Computed values

Q: What does DFT (LDA) give for cubic NiWMoAl [F-43m]?
A: The formation energy is 0.08 eV atom⁻¹.

Q: What does PW91 give for trigonal ScYAlN3 [P3m1] (remark: doubtful: it includes the strain energy of another functional's geometry)?
A: The formation energy is -1.51 eV atom⁻¹.

Task: estimate the DFT (PBEsol) result for orthorhombic TiWAl6 [Cmmm].
Answer: formation energy -0.30 eV atom⁻¹

Task: estimate the DFT (PBEsol) result for orthorhombic VMoN2 [Pmm2].
Answer: formation energy -0.96 eV atom⁻¹

Task: estimate the SevenNet-0 (machine-learned potential) result for trigonal HfZr2N3 [P-3m1].
Answer: formation energy -1.74 eV atom⁻¹

In the lab, Mg3Sb2 (P-3m1) shows a formation enthalpy of -240 kJ/mol, or -0.49 eV/atom (298 K, thermochemical tables).
Task: estimate the PET-OMat-S (machine-learned potential) result for trigonal Mg3Sb2 (magnesium antimonide) [P-3m1].
Answer: formation energy -0.35 eV atom⁻¹

In the lab, MgH2O2 (P-3m1) shows a formation enthalpy of -925 kJ/mol, or -1.92 eV/atom (trigonal).
Task: estimate the DFT (LDA) result for brucite (MgH2O2).
Answer: formation energy -2.11 eV atom⁻¹

Q: What does DFT (PBE) give for tetragonal Mo2RhCu [P4mm] (remark: doubtful: it includes the strain energy of another functional's geometry)?
A: The formation energy is 0.12 eV atom⁻¹.

Q: What does DFT (r2SCAN) give for trigonal TaMoCO [P3m1]?
A: The formation energy is -0.86 eV atom⁻¹.

Task: estimate the DFT (PBE) result for rhombohedral Al2PAs [R-3m].
Answer: formation energy -0.29 eV atom⁻¹

Q: What does MACE-MPA-0 (machine-learned potential) give for HfNbC2 [P-3m1]?
A: The formation energy is -0.33 eV atom⁻¹.

Q: What does rev-vdW-DF2 give for rhombohedral HfSiC2 [R3m]?
A: The formation energy is -0.11 eV atom⁻¹.

Task: estimate the DFT (PBEsol) result for InAl3N2As2 [P-4m2].
Answer: formation energy -0.54 eV atom⁻¹

As measured, CaSi2 (R-3m) has a formation enthalpy of -151 kJ/mol.
Q: What does vdW-DF-C09 give for CaSi2 [I41/amd]?
A: The formation energy is -0.47 eV atom⁻¹.

Task: estimate the DFT (LDA) result for Cu2RhPt [I4/mmm] (remark: doubtful: it includes the strain energy of another functional's geometry).
Answer: formation energy 0.04 eV atom⁻¹

Q: What does PW91 give for cubic ZrHf3N4 [Pm-3m]?
A: The formation energy is -1.80 eV atom⁻¹.